ScInCu₂O₄ (space group P2/m, monoclinic)
functional: DFT-PBE
enthalpy of formation: -1.7 eV atom⁻¹

SnSi₂CGe₂ (space group I4̄m2, tetragonal)
functional: DFT (r2SCAN)
enthalpy of formation: 0.4 eV atom⁻¹

ordered Al₀.₅InGa₀.₅O₃ (space group R3, rhombohedral)
functional: DFT-PBE
enthalpy of formation: -1.9 eV atom⁻¹

ordered TlIn₀.₅Ga₀.₅F₃ (space group Fm3̄m, cubic)
functional: DFT-PBE
remark: doubtful: it includes the strain energy of another functional's geometry
enthalpy of formation: -2.2 eV atom⁻¹

Al₆WTi (space group C2/m, monoclinic)
functional: WC
remark: doubtful: it includes the strain energy of another functional's geometry
enthalpy of formation: -0.3 eV atom⁻¹

Mo₂Ta₂CN₃ (space group C2/m, monoclinic)
functional: MACE-MPA-0 (machine-learned potential)
remark: doubtful: it relaxed to a cell whose proportions differ from the given one's by over 8%
enthalpy of formation: -0.5 eV atom⁻¹

Ni7AuIn4 (space group P2/m)
functional: DFT (r2SCAN)
enthalpy of formation: -0.1 eV atom⁻¹

TiSnSrBaO₆ (space group Pmmm, orthorhombic)
functional: DFT-PBEsol
enthalpy of formation: -2.8 eV atom⁻¹

ordered Sn₀.₈Ge₀.₂Se₂ (space group P3̄m1, trigonal)
functional: rVV10
remark: doubtful: it includes the strain energy of another functional's geometry
enthalpy of formation: -0.2 eV atom⁻¹

PdPt₃GeSi₃ (space group Pm, monoclinic)
functional: AM05
enthalpy of formation: -0.7 eV atom⁻¹

HgZnSeTe (space group R3m)
functional: DFT (LDA)
remark: doubtful: it includes the strain energy of another functional's geometry
enthalpy of formation: -0.3 eV atom⁻¹

Ca2Sb (space group I4/mmm)
functional: PET-OMAD-S (machine-learned potential)
enthalpy of formation: -0.9 eV atom⁻¹

Mo₂ZrN₃ (space group P6₃22, hexagonal)
functional: PET-OMat-S (machine-learned potential)
enthalpy of formation: -0.8 eV atom⁻¹

CdCoSb₂S₂ (space group Pm, monoclinic)
functional: DFT (r2SCAN)
remark: doubtful: it includes the strain energy of another functional's geometry
enthalpy of formation: -0.2 eV atom⁻¹

Ni2In-type BaH₂
functional: DFT (r2SCAN)
enthalpy of formation: -0.6 eV atom⁻¹
experiment: BaH2 (Pnma): formation enthalpy -177 kJ/mol (298 K)

ordered Sn₀.₅Ge₀.₅O₂ (space group Cmmm, orthorhombic)
functional: DFT (r2SCAN)
remark: doubtful: it includes the strain energy of another functional's geometry
enthalpy of formation: -1.8 eV atom⁻¹

Hf2Ga6C (space group Fm-3m)
functional: DFT-PBEsol
enthalpy of formation: 0.2 eV atom⁻¹

CoSi (space group P6₃/mmc, hexagonal)
functional: SevenNet-l3i5 (machine-learned potential)
enthalpy of formation: 0.1 eV atom⁻¹
experiment: CoSi (P213): formation enthalpy -100 kJ/mol (298 K)

MgCNi3 (space group Pm-3m)
functional: PET-OMat-S (machine-learned potential)
enthalpy of formation: -0.2 eV atom⁻¹

SnTiBa₂Se₆ (space group P4/mmm, tetragonal)
functional: DFT-PBE
enthalpy of formation: -1.1 eV atom⁻¹

half-Heusler RuTiSb (space group F4̄3m, cubic)
functional: MACE-MPA-0 (machine-learned potential)
enthalpy of formation: -0.5 eV atom⁻¹

Mg2Zn2S3Se (space group P3m1)
functional: DFT-PBEsol
enthalpy of formation: -1.0 eV atom⁻¹

ZnAgH₂ (space group P4/mmm, tetragonal)
functional: SCAN
enthalpy of formation: 0.5 eV atom⁻¹

GaS (space group P6̄m2, hexagonal)
functional: DFT (r2SCAN)
remark: doubtful: it includes the strain energy of another functional's geometry
enthalpy of formation: -0.8 eV atom⁻¹
experiment: GaS (hexagonal, P63/mmc): formation enthalpy -209.2 kJ/mol (298 K)

BiI (space group Fm3̄m, cubic)
functional: PET-OMAD-S (machine-learned potential)
remark: doubtful: it includes the strain energy of another functional's geometry
enthalpy of formation: 0.1 eV atom⁻¹
experiment: BiI (C2/m): formation enthalpy -13.33 kcal/mol (298 K)

TaZrC (space group P3m1, trigonal)
functional: WC
enthalpy of formation: -0.6 eV atom⁻¹

FeCdF₄ (space group I4/mcm, tetragonal)
functional: PBE+U
enthalpy of formation: -2.5 eV atom⁻¹

Ag₄NaAs₂ (space group R3̄m, rhombohedral)
functional: SevenNet-0 (machine-learned potential)
enthalpy of formation: -0.1 eV atom⁻¹

BiSbSeTe₂ (space group Imm2, orthorhombic)
functional: DFT (r2SCAN)
remark: doubtful: it includes the strain energy of another functional's geometry
enthalpy of formation: 0.0 eV atom⁻¹

GaInNAs (space group Pm, monoclinic)
functional: DFT-PBEsol
enthalpy of formation: -0.1 eV atom⁻¹

ZrSiO₄ (space group I4̄m2, tetragonal)
functional: r²SCAN+rVV10
enthalpy of formation: -3.2 eV atom⁻¹
experiment: ZrSiO4 (I41/amd): formation enthalpy -2034 kJ/mol

ordered ReS₁.₅Se₀.₅ (space group Pm, monoclinic)
functional: vdW-DF2
enthalpy of formation: -0.5 eV atom⁻¹